With SOGGA, we obtain for ordered Sc₀.₂₅In₀.₂₅Al₀.₅N [R-3m, #166] a frequency of the lowest Γ-point optical mode (negative values denote imaginary frequencies) of 117.3 cm^-1, a direction-averaged optical dielectric constant of 7.698, a directionally averaged long-wavelength refractive index of 2.775 and a ne − no of 0.023.
Calculations on HfSe₄W [C2/m, #12] with r2SCAN+rVV10 yield a frequency of the lowest Γ-point optical mode (negative values denote imaginary frequencies) of 68.01 cm^-1.
With rVV10, we obtain for AuClS [P-1, #2] a frequency of the lowest Γ-point optical mode (negative values denote imaginary frequencies) of 53.41 cm^-1.
With HSE06, we obtain for Ba₃O₉SrTa₂ [P-3m1, #164] a frequency of the lowest Γ-point optical mode (negative values denote imaginary frequencies) of -93.45 cm^-1.
Calculations on NbRuSi [P-6m2, #187] (in the NbRuGe lattice) with r²SCAN yield a frequency of the lowest Γ-point optical mode (negative values denote imaginary frequencies) of 123.8 cm^-1.
Calculations on RhAlF6 [R-3] with HISS yield a frequency of the lowest Γ-point optical mode (negative values denote imaginary frequencies) of 141.4 cm^-1.
With GGA-PBEsol, we obtain for Sc2Zr2BiSb [I4mm] (on the lattice of Sc2Ti2BiSb) a frequency of the lowest Γ-point optical mode (negative values denote imaginary frequencies) of 76.21 cm^-1.
With rVV10, we obtain for C₂H₃AgClN [P2₁/m, #11] a frequency of the lowest Γ-point optical mode (negative values denote imaginary frequencies) of 23.81 cm^-1.
Calculations on VWGe2Si2 [P4mm] with GGA-PBEsol yield a frequency of the lowest Γ-point optical mode (negative values denote imaginary frequencies) of 146.5 cm^-1, a phonon resistivity ρph perpendicular to c at room temperature of 13.96 micro-ohm cm, a phonon contribution to the c-axis resistivity at room temperature of 46.80 micro-ohm cm, an e-ph coupling constant of 0.178 and an electronic MFP λe (T = 300 K) of 11.28 nm.
Experimentally, unstrained RuAs2 (Pnnm) has a thermal conductivity of 16 W/(m K) (polycrystal, 295 K, laser flash). With GGA-PBEsol, we obtain for marcasite-type RuAs2 [Pnnm] (+3% uniaxial strain along [001]) a frequency of the lowest Γ-point optical mode (negative values denote imaginary frequencies) of 128.0 cm^-1, an isotropic average of the lattice thermal conductivity tensor at room temperature of 33.87 W/(m K) and a directionally averaged lattice thermal conductivity at room temperature without isotope scattering of 36.25 W/(m K).
Calculations on ordered InP₀.₂₅As₀.₇₅ [P3m1, #156] with PET-OMat-S (machine-learned potential) yield a frequency of the lowest Γ-point optical mode (negative values denote imaginary frequencies) of 35.93 cm^-1, an isotropic average of the lattice thermal conductivity tensor at room temperature of 20.16 W/(m K), a κph(300 K) perpendicular to the c axis of 21.17 W/(m K), a c-axis lattice thermal conductivity at room temperature of 18.13 W/(m K) and a directionally averaged lattice thermal conductivity at room temperature without isotope scattering of 20.18 W/(m K).
With GGA-PBEsol, we obtain for BCuS₂ [I-42d, #122] a frequency of the lowest Γ-point optical mode (negative values denote imaginary frequencies) of 103.1 cm^-1, an isotropic average of the lattice thermal conductivity tensor at room temperature of 12.98 W/(m K), a κph(300 K) perpendicular to the c axis of 12.49 W/(m K), a c-axis lattice thermal conductivity at room temperature of 13.94 W/(m K) and a directionally averaged lattice thermal conductivity at room temperature without isotope scattering of 13.17 W/(m K).